Computed values

Task: estimate the PET-OMAD-S (machine-learned potential) result for CoPS (space group P213).
Answer: volume 12.7 Å^3/atom

Q: What does r2SCAN give for Cu2 La2 Mg1 (space group Immm, orthorhombic)?
A: The volume is 24.0 Å^3/atom.
In the lab, Cu2 La2 Mg1 (P4/mbm) shows a volume of 24.86 Å³/atom (diffraction).